First-principles data

Formula  Space group  Case  observed  Functional  Remark  Result
ordered Si$_{0.5}$Sn$_{0.5}$  Pm$\bar{3}$m  -  -  MACE-MPA-0 (machine-learned potential)  -  energy difference ΔE with respect to the R3m phase 307.4 meV per atom
TaWMo$_2$P$_4$  Pmm2  +0.8% isotropic strain within the (001) plane  -  DFT (PBE)  -  average volume per atom 15 Å³/atom
Ti$_3$Co$_3$Ge$_2$Si  P$\bar{6}$2m  (0001) in-plane biaxial strain of -4.5%, no out-of-plane cell relaxation  -  DFT (PBEsol)  -  net spin moment 0.0 μB per atom
Sc2NbO5  Cmc21  -  -  MACE-MPA-0 (machine-learned potential)  -  polycrystalline shear modulus in the Voigt-Reuss-Hill approximation 51.14 GPa; Hill-averaged Young's modulus 137.5 GPa; ν$_{VRH}$ 0.344; polycrystalline longitudinal sound velocity 7.273 km/s; speed of sound (shear waves, polycrystal) 3.548 km/s; Debye temperature (elastic) 499.3 K
PbSiS3  R3c  +1% uniaxial strain along [0001]  -  hybrid DFT (HSE06)  -  calculated band gap 2.1 eV
Cu$_3$In$_2$GaO$_6$  P$\bar{3}$m1  -  -  DFT (PBEsol)  doubtful  hole effective mass (harmonic mean over directions) 2.946 m0
In$_2$Ga$_2$SeTe$_3$  Fmm2  P = 3 GPa  -  DFT (PBE)  -  average volume per atom 27 Å³/atom
La$_2$NiSnO$_6$  P2$_1$/c  -  -  PBE+U  -  net spin moment 0.2 μB per atom
Mg$_3$AlGaO$_6$  R3m  -  -  DFT (PBEsol)  -  average volume per atom 11 Å³/atom
HfNbTi$_2$O$_8$  Pmmm  -  -  DFT (r2SCAN)  -  distance from oxygen to the furthest atom in its first coordination sphere 2.049 Å
W2SSe3  P2/m  +2% biaxial strain in the (001) plane, other dimensions held  -  HSE06@PBE  -  calculated lowest direct band-gap energy E$_{dir}$ 1.743 eV
ScYAlInO$_6$  R3  -  -  DFT (PBE)  -  average volume per atom 13 Å³/atom
Mo$_3$AlC$_2$ MAX phase  -  -  -  PET-OMat-S (machine-learned potential)  -  polycrystalline shear modulus in the Voigt-Reuss-Hill approximation 104.0 GPa; Hill-averaged Young's modulus 267.8 GPa; elastic tensor component C$_{11}$ 325.6 GPa; elastic tensor component C$_{12}$ 116.5 GPa; elastic tensor component C$_{13}$ 168.1 GPa; elastic tensor component C$_{33}$ 345.6 GPa
TiVO$_4$  P2$_1$/c  -  -  DFT (r2SCAN)  doubtful: it includes the strain energy of another functional's geometry  ΔE$_f$ -3.0 eV atom⁻¹
Ta$_4$VCN$_4$  Cm  uniaxially strained by -3% along [001]  -  DFT (r2SCAN)  -  density of states within about 0.2 eV of the Fermi energy 0.385 states/eV per atom; strain energy E$_s$ 15.90 meV per atom; uniaxial stress (+ tensile, − compressive) -15.82 GPa
CoPd$_2$Ni  Cm  -  -  EAM (force field)  without LO-TO splitting  maximum zone-center phonon frequency (no LO-TO splitting) 256 cm⁻¹
WMoSe4  P-6m2  -3.6% biaxial strain in the (0001) plane, other dimensions held  -  DFT-LDA  -  strain energy E$_s$ 43.57 meV per atom; mean in-plane stress (negative in compression) -10.49 GPa
Gd$_2$Rh$_{12}$Sb$_7$  P$\bar{3}$  -  -  PBE+U  -  maximum spin magnetic moment on a single atom 6.910 μB
ScGaAl$_2$N$_4$  Pm  -  -  revTPSS  doubtful: it includes the strain energy of another functional's geometry  ΔE$_f$ -1.2 eV atom⁻¹
LuHgAlC$_2$  P$\bar{4}$m2  -  -  DFT (PBE)  -  average volume per atom 17 Å³/atom
Co2HfPt2  I4/mmm  -  -  MACE-MPA-0 (machine-learned potential)  -  B$_0$ 199 GPa
LaSi2NbO8  I-4m2  -  -  DFT (PBEsol)  doubtful  hole effective mass (harmonic mean over directions) 1.256 m0
HfTi4CN4  Imm2  -  -  SCAN  -  density of states within about 0.2 eV of the Fermi energy 0.350 states/eV per atom
HInO$_2$  Pa$\bar{3}$  -  -  DFT (PBEsol)  -  B$_0$ 168 GPa
SnCdO2  P4mm  -  -  r2SCAN+D3(BJ)  -  calculated lowest direct band-gap energy E$_{dir}$ 1.228 eV
RuMnO$_4$  Pmmm  -  -  DFT (r2SCAN)  doubtful: it includes the strain energy of another functional's geometry  ΔE$_f$ -1.6 eV atom⁻¹
zinc-blende AlAs  F-43m  +4.5% uniaxial strain along [001]  -  PET-MAD-S 1.6 (machine-learned potential)  -  strain energy E$_s$ 10.85 meV per atom; uniaxial stress (+ tensile, − compressive) 3.492 GPa
TiVI$_6$  P$\bar{3}$1m  uniaxially strained by +0.5% along [0001]  -  PBE+D3(BJ)  -  cell length a 6.961 Å; c lattice constant 6.504 Å; ρ$_{calc}$ 5.233 g/cm³; mean NN distance 2.756 Å; shortest bond length from I to its first coordination sphere 2.756 Å; distance from iodine to the furthest atom in its first coordination sphere 2.757 Å
SnTiO3  Pm-3m  on the lattice of SnZrO3  SnTiO3 (R-3): bulk modulus 23 GPa (synchrotron powder diffraction in a diamond anvil cell to 19 GPa)  MACE-MPA-0 (machine-learned potential)  -  B$_0$ 82 GPa
L10 TiGa  -  uniaxially strained by -2.4% along [001]  -  DFT (PBEsol)  without LO-TO splitting  maximum zone-center phonon frequency (no LO-TO splitting) 281 cm⁻¹
Cs2Al2SO3  R-3m  +0.75% biaxial strain in the (0001) plane  -  MACE-MPA-0 (machine-learned potential)  -  average volume per atom 21 Å³/atom
In$_3$NAs$_2$  Imm2  +2% isotropic strain within the (001) plane  -  DFT (PBEsol)  -  average volume per atom 23 Å³/atom